Computed values

According to PET-MAD-S 1.6 (machine-learned potential), hexagonal ordered Sn<sub>0.5</sub>Ge<sub>0.5</sub> in P6<sub>3</sub>/mmc, No. 194 has a volume of 24.5 Å³ per atom. According to GFN1-xTB (tight binding), 2H-WSe2 in P63/mmc (-1.6% biaxial strain in the (0001) plane) has a volume of 18.3 Å³ per atom. In the lab, unstrained WSe2 (P63/mmc) shows a volume of 20.15 Å³/atom (diffraction). According to LAK, Pb3HfZr2O9 in P3m1 has a volume of 15.0 Å³ per atom. According to EAM (force field), tetragonal intermetallic PtPd<sub>2</sub> in I4/mmm, No. 139 (uniaxial [100] strain of +2%) has a volume of 14.8 Å³ per atom. According to LAK, B-Ta<sub>2</sub>O<sub>5</sub> has a volume of 12.2 Å³ per atom. As measured, Ta2O5 (Pmmm) has a volume of 12.73 Å³/atom (diffraction). At the PET-OMat-S (machine-learned potential) level, monoclinic GeSiN<sub>2</sub>O in Cm, No. 8 (uniaxial [100] strain of -3%) shows a volume of 12.8 Å³ per atom. According to PBEsol, WMoO6 in Imma (+0.5% uniaxial strain along [010]) has a volume of 14.0 Å³ per atom. According to PET-OMAD-S (machine-learned potential), rhombohedral ordered Ge<sub>0.125</sub>Si<sub>0.875</sub> in R3, No. 146 (-1.5% isotropic strain within the (0001) plane) has a volume of 18.0 Å³ per atom. According to PBEsol, CuAu-ordered InGaSb2 in P-4m2 (-2% uniaxial strain along [110]) has a volume of 31.4 Å³ per atom. According to PET-OMAD-S (machine-learned potential), trigonal HfZrTiN<sub>3</sub> (hafnium zirconium titanium nitride) in P-3m1, No. 164 (P-3m1 site ordering, fraction of unlike pairs = 33%) has a volume of 10.8 Å³ per atom. At the PBE level, trigonal intermetallic PtCuAl in P3m1, No. 156 shows a volume of 14.3 Å³ per atom. According to PBE, tetragonal Ba<sub>2</sub>FeNbO<sub>6</sub> (barium iron niobium oxide) in P4/mmm, No. 123 (-1.5% isotropic strain within the (001) plane) has a volume of 13.7 Å³ per atom. At the CHGNet 0.3.0 (machine-learned potential) level, monoclinic Ti<sub>3</sub>SeS<sub>2</sub> in Cm, No. 8 (uniaxial [100] strain of +1.6%) shows a volume of 15.8 Å³ per atom. At the rev-vdW-DF2 level, tetragonal Cs<sub>2</sub>CdF<sub>2</sub>Cl<sub>2</sub> in P4/mmm, No. 123 shows a volume of 28.1 Å³ per atom. According to optB88-vdW, Rh3Pb2S2 in R-3m has a volume of 19.4 Å³ per atom. At the LDA level, wurtzite AlN shows a volume of 10.1 Å³ per atom. Experimentally, it has a volume of 10.43 Å³/atom (diffraction). According to MACE-MPA-0+D3(BJ) (machine-learned potential), rhombohedral Sc<sub>2</sub>SeTe<sub>2</sub> in R3m, No. 160 has a volume of 26.6 Å³ per atom. At the Stillinger-Weber (force field) level, orthorhombic HgZn<sub>4</sub>Se<sub>4</sub>Te in Imm2, No. 44 (-2.4% isotropic strain within the (001) plane) shows a volume of 24.4 Å³ per atom. According to r2SCAN, Cr2ZrCN2 in I4mm has a volume of 10.4 Å³ per atom. At the LDA level, orthorhombic ZrGeTe<sub>4</sub> in Cmc2<sub>1</sub>, No. 36 shows a volume of 27.7 Å³ per atom. In experiments on it, the volume is 29.04 Å³/atom (150 K, diffraction). At the PET-MAD-S 1.6 (machine-learned potential) level, hexagonal ordered TiSe<sub>0.5</sub>S<sub>0.5</sub> in P-6m2, No. 187 shows a volume of 16.0 Å³ per atom. According to PET-OMAD-S (machine-learned potential), cubic intermetallic Nb<sub>3</sub>Sn in Pm-3m, No. 221 has a volume of 18.2 Å³ per atom. In the lab, Nb3Sn (Pm-3n) shows a volume of 18.64 Å³/atom (diffraction). According to PET-OMAD-S (machine-learned potential), PtNiGeSi in P21/m has a volume of 14.0 Å³ per atom. According to PBE, orthorhombic Al<sub>4</sub>P<sub>2</sub>BiSb in Pmm2, No. 25 has a volume of 25.8 Å³ per atom. According to GFN1-xTB (tight binding), monoclinic ordered Ge<sub>0.5</sub>Si<sub>2.5</sub>N<sub>4</sub> in Pm, No. 6 (-1.6% isotropic strain within the (001) plane) has a volume of 11.3 Å³ per atom. According to rigid-ion Morse (force field), orthorhombic BaCa<sub>2</sub>Ti<sub>3</sub>O<sub>9</sub> (barium calcium titanium oxide) in Cmmm, No. 65 (under an applied pressure of 4.5 GPa) has a volume of 11.6 Å³ per atom. At the PBEsol level, InAlSb2 in Pmc21 shows a volume of 31.6 Å³ per atom. At the PBEsol+D3 level, MgCdCl4 in P2/m shows a volume of 22.7 Å³ per atom. According to PBEsol, rhombohedral LaLuAl<sub>2</sub>O<sub>6</sub> (lanthanum lutetium aluminum oxide) in R32, No. 155 (-1.2% isotropic strain within the (0001) plane) has a volume of 10.1 Å³ per atom. At the PBE level, L21 TiAlRu<sub>2</sub> shows a volume of 14.1 Å³ per atom. According to MEAM (force field), CrFe4 in C2/m (+2.4% uniaxial strain along [001]) has a volume of 11.9 Å³ per atom. At the MACE-MPA-0 (machine-learned potential) level, α-WB shows a volume of 10.5 Å³ per atom. As measured, WB (I41/amd) has a volume of 10.27 Å³/atom (diffraction).